DFT results

formula, symmetry, case, lab value, theory, result
In2Ga3AlAs6, C222, biaxially strained by +1.5% in the (001) plane, -, HSE06, computed smallest direct gap 0.946 eV; E_strained − E_unstrained 3.404 meV/atom; mean in-plane stress σ∥ (positive = tensile) 1.504 GPa
C10H8P3O6V, C2, -, -, rVV10, computed smallest direct gap 0.562 eV
LaInAl2O6, R32, -, -, SCAN, computed smallest direct gap 2.541 eV
In2Al4As5Sb, P3m1, "ε_biax = +1% in the (0001) plane, all other strains zero", -, HSE06, computed smallest direct gap 1.071 eV; directional harmonic mean hole mass ⟨1/mh*⟩⁻¹ 0.256 mₑ; E_strained − E_unstrained 2.462 meV/atom; mean in-plane stress σ∥ (positive = tensile) 1.532 GPa
C4H6O, C2/c, -, -, LDA, computed smallest direct gap 3.163 eV
Hg3GeO4, P1, -, -, HSE06+D3(BJ), computed smallest direct gap 3.217 eV
chalcopyrite-type zinc tin antimonide, -, "ε_[110] = +2.4%, uniaxial", unstrained ZnSnSb2 (I-42d): band gap 0.4 eV, HISS, computed smallest direct gap 0.749 eV
CaHfNb2O8, I-4m2, -, -, HSE06, computed smallest direct gap 5.017 eV; median optical transition energy E_med 9.969 eV
Al2Ti2O7, C2/m, -, -, PBEsol, computed smallest direct gap 3.198 eV
elemental nitrogen, C2/m, -, "N2 (Pa-3): optical gap 8.5 eV (film, 6 K, VUV absorption)", HSE06+D3, computed smallest direct gap 9.711 eV
C2H6Hg, P21/c, -, -, r2SCAN+rVV10, computed smallest direct gap 4.549 eV
Rb3TaTe4, I-43m, -, -, DD-PBE0, computed smallest direct gap 2.533 eV
Na3Ba3As2Bi, P-62m, pressure: 1.5 GPa, -, r2SCAN, computed smallest direct gap 1.178 eV
C3ClN, P21/m, pressure: 4.5 GPa, -, HSE06+D3, computed smallest direct gap 4.525 eV
PbPtO4, I41md, -, -, LDA, computed smallest direct gap 0.291 eV
Y3Ta2N5O2, I4/mmm, -, -, LC-ωPBE, computed smallest direct gap 6.699 eV
barium orthovanadate, R-3m, -, "band gap 3.8 eV (powder, diffuse reflectance)", AM05, computed smallest direct gap 3.933 eV
antimony(V) chloride, P63/mmc, pressure: 1 GPa, -, r2SCAN+D4, computed smallest direct gap 1.874 eV
Sr2MgCl6, C2/m, -, -, HSE06, computed smallest direct gap 5.668 eV; median optical transition energy E_med 10.80 eV
Hg2Cd4S3Se3, P3m1, "+1.6% biaxial strain in the (0001) plane, other dimensions held", -, GW (G₀W₀@r2SCAN), computed smallest direct gap 0.740 eV
yttrium orthotantalate, P-4m2, pressure: 10 GPa, "YTaO4 (C2/c) at ambient pressure: optical gap 5.0 eV (single crystal, absorption edge from Tauc plots of polarized transmittance)", GW (G₀W₀@LDA), computed smallest direct gap 4.434 eV
C14H14N4O4, P-1, biaxially strained by +3% in the (001) plane, -, DD-r2SCANH, computed smallest direct gap 4.899 eV
SbScO3, R3m, -, -, r2SCAN+rVV10, computed smallest direct gap 3.939 eV
Ba2GaO3Br, P4/nmm, pressure: 9 GPa, -, HSE06, computed smallest direct gap 3.938 eV